Computed values

Within RPBE, niobium on the titanium site in C54 TiSi2 [Fddd] (25% Nb-doped) is found to have an electronic DOS in a window of about ±0.4 eV centered on the Fermi energy of 0.304 states/eV per atom. Ba2Sr2MoRuO8 [Amm2] was studied in LDA, where its volume equals 14.0 Å³ per atom. The (100) facet of SnSi2CGe2 [Imm2] (5.6 Å thick layer) was studied in LDA, where its mean nearest-neighbour (NN) spacing equals 2.080 angstrom, its geometric slab thickness excluding atomic radii equals 4.557 angstrom and its shortest nearest-neighbor distance equals 1.767 angstrom. Within rVV10, HfS2 [P6_3/mmc] is found to have a volume of 22.6 Å³ per atom. The (010) facet of W4Mo [Fmmm] (4.5 Å thick layer) was studied in r2SCAN, where its E_vac − EF equals 4.62 eV. Within r2SCAN, ScBiO2S [Cmcm] (remark: doubtful: it includes the strain energy of another functional's geometry) is found to have an E_mix (ref. Bi2O2S and Sc2O2S, both I4/mmm) of 43.41 meV atom⁻¹. Within PET-OMAD-S (machine-learned potential), the (100) facet of PdAu [P4/nmm] (7.2 Å thick layer) is found to have a surface energy σ of 1.60 J m⁻². Within PBE, the neutral silicon vacancy (site 2 of 2) in alpha-Si3N4 (28-atom simulation cell) is found to have a net spin magnetic moment per cell of 4 μ_B and a max. atomic spin moment ms of 0.612 μ_B. Cd4HgS5 [I-4m2] was studied in PBE, where its Debye temperature ΘD from the average sound velocity equals 205.5 K. Iodine on the sulfur site in W2STe3 [P3m1] (1/4 substitution) was studied in rev-vdW-DF2, where its substitutional energy equals 1.59 eV. The (101) facet of BaCr2As2 [I4/mmm] (3.9 Å thick layer) was studied in PBE (remark: not the ground state; doubtful), where its electronic DOS in a window of about ±0.2 eV centered on the Fermi energy equals 0.291 states/eV per atom and its degree of spin polarisation around EF equals 82.90 %. A sheet of WS2 was studied in PBE, where its computed largest spacing between adjacent energy levels near the Fermi level equals 1.816 eV and its computed energy of the lowest unoccupied state relative to the highest occupied state equals 1.816 eV. Within PET-MAD-S 1.6 (machine-learned potential), B4PN3 [P-43m] is found to have an incompressibility of 271 GPa. The (10-10) facet of Ce2ZrO6 [P-3m1] (6.6 Å thick layer) was studied in PBE, where its surface energy σ equals 1.08 J m⁻². Neutral oxygen in an interstitial position in C [Fmmm] (relative to the pure elements, supercell of 48 atoms) was studied in SevenNet-l3i5 (machine-learned potential) (remark: doubtful: it includes the strain energy of another functional's geometry), where its formation energy equals 1.71 eV. Within PBEsol, a (001) film of Pd (thickness ≈ 10 Å, Ir substituted for the outermost Pd) is found to have an E_vac − EF of 5.80 eV. Within r2SCAN, a neutral monovacancy in hcp Os (36-atom simulation cell) is found to have an electronic DOS in a window of about ±0.4 eV centered on the Fermi energy of 0.615 states/eV per atom. Within PBE, the (10-10) facet of NiAs-type TiS (5.6 Å thick layer) is found to have an E_vac − EF of 3.91 eV. Within PBEsol, a neutral Hf vacancy in HfZrO4 [P-4m2] (24-atom cell) is found to have a net spin magnetic moment per cell of 4 μ_B. Within PBEsol, the neutral lead vacancy in altaite (PbTe) (32-atom simulation cell) is found to have an average outward breathing displacement of the defect's nearest neighbours of 0.002 angstrom and a largest displacement magnitude among host-lattice atoms of 0.031 angstrom. The (100) facet of CdHgZnTe3 [Imm2] (9.0 Å thick layer) was studied in PBEsol, where its mean nearest-neighbour (NN) spacing equals 2.691 angstrom, its geometric slab thickness excluding atomic radii equals 7.355 angstrom and its shortest nearest-neighbor distance equals 2.591 angstrom. AuAg3In [Cm] was studied in PBE, where its electronic DOS in a window of about ±0.4 eV centered on the Fermi energy equals 0.287 states/eV per atom. GeO2 [Cmmm] (at a (110) biaxial strain of +0.75%) was studied in PBE, where its computed largest spacing between adjacent energy levels near the Fermi level equals 1.022 eV and its computed energy of the lowest unoccupied state relative to the highest occupied state equals 1.022 eV. In experiments on unstrained GeO2 (rutile, P42/mnm), the band gap is 4.68 eV (10 K, optical absorption). Within HSE06@PBE, the (010) facet of InGaS3 [Cm] (3.8 Å thick layer) is found to have a computed VBM–CBM gap of 3.29 eV. In experiments on bulk InGaS3 (P61), the band gap is 2.73 eV (imaging spectroscopic ellipsometry).